DFT results

According to GGA-PBEsol, monoclinic ordered Ga$_{0.5}$Al$_{0.25}$In$_{0.25}$P$_{0.25}$As$_{0.75}$ (Pm, #6) (superlattice with 1/1 periodicity) (remark: doubtful) has a hole conductivity effective mass (directional harmonic mean) of 0.122 mₑ.
According to HSE, BaSrAu3Al4As (Pmm2) (1 + 1 superlattice) has a calculated energy gap of 0.0 eV.
At the HSE level, tetragonal PtAlIn (P4/mmm, #123) (superlattice with 2/2 periodicity) shows a formation energy from the elements of -0.8 eV atom⁻¹.
Experimentally, TiAl2 (Cmmm) has a volume of 16.09 Å³/atom (diffraction). According to HSE, orthorhombic TiAl$_{2}$ (Cmmm, #65) has a volume of 16 Å³/atom.
At the GGA-PBEsol level, orthorhombic WPtPd (Imm2, #44) shows a formation energy from the elements of -0.3 eV atom⁻¹.
At the PET-OMat-S (machine-learned potential) level, hexagonal MnMoIr$_{6}$ (P$\bar{6}$m2, #187) (superlattice with 1/1 periodicity) shows a bulk modulus B$_{0}$ of 274 GPa.
According to r²SCAN, orthorhombic V$_{2}$IrRh (Cmmm, #65) (superlattice with 1/1 periodicity) has a calculated energy gap of 0.0 eV.
According to HSE, Cs2AuCuTeSe (C2/m) (2 + 2 superlattice) has a calculated energy gap of 2.4 eV.